First-principles data

Task: estimate the MACE-MPA-0+D3(BJ) (machine-learned potential) result for trigonal Sn3S4Se2 [P-3m1].
Answer: bulk modulus 36 GPa

Task: estimate the r²SCAN result for the Si_Ge defect in tetragonal ThRu2Ge2 [I4/mmm] (1 out of 10).
Answer: substitution energy -0.66 eV

Task: estimate the HSE result for a sheet of Zr2SnPtS8 [C2/m] (2 layers).
Answer: electron affinity 5.09 eV

Task: estimate the GGA-PBEsol result for Ta substituting for Zr in Zr2Ti3N5 [R-3m] (1 in 8).
Answer: substitution energy 1.38 eV

Q: What does HSE06@PBE give for the (110) surface of tetragonal silver indium telluride [I-42d] (4.5 Å thick)?
A: The calculated band gap is 2.37 eV.
When bulk AgInTe2 (I-42d) is measured, the band gap is 0.96 eV.

Task: estimate the HSE06@PBE result for a sheet of 3R-WS2 [R3m] (3 layers) (remark: doubtful).
Answer: ionization potential 5.35 eV
Experimentally, WS2 (R3m) has an ionisation energy of 5.74 eV (film, 1 layer).

Q: What does GGA-PBE give for S substituting for N (site 1 of 3) in Zr6CN3 [R3] (1 in 9)?
A: The substitution energy is 0.92 eV.

Q: What does PBE+D3(BJ) give for a sheet of VSn2S6 [C2/m] (2 layers)?
A: The cleavage energy is 0.36 J/m².

Task: estimate the r2SCAN+D3(BJ)-ATM result for the (11-20) surface of GeSi2C2Sn [P3m1] (7.1 Å film).
Answer: surface energy 1.18 J/m²

Q: What does WC give for CdZnS2 [R3m]?
A: The energy of formation is -0.71 eV per atom.

Task: estimate the GGA-PBEsol result for the (110) surface of orthorhombic Pb2TeSe [Pmc21] (6.4 Å thick).
Answer: calculated smallest direct gap 0.917 eV
When bulk PbSe0.5Te0.5 (alloy, Fm-3m) is measured, the band gap is 0.3 eV (300 K, optical gap).

Q: What does PBE0@PBE give for the (001) surface of AlN [Fm-3m] (10.1 Å film)?
A: The calculated smallest direct gap is 5.137 eV.
In experiments on AlN (F-43m), the smallest direct gap is 5.93 eV (film, spectroscopic ellipsometry).

Task: estimate the PET-OMat-S (machine-learned potential) result for CuPt-type InAlP2.
Answer: volume 23.5 Å³ per atom

Q: What does r2SCAN+rVV10 give for the As_Si defect (next to 1 Ni, 5 Pt and 2 Si) in monoclinic NiPt3Si4 [Pm] (12.5% As-doped)?
A: The density of states within about 0.4 eV of the Fermi level is 0.296 states/eV per atom.

Q: What does RPBE give for the (11-20) surface of HfZr3 [P-6m2] (4.8 Å film)?
A: The calculated band gap is 0.00 eV.

Q: What does GGA-PBEsol give for a sheet of BiSbSeTe2 (remark: doubtful)?
A: The electron affinity is 3.68 eV.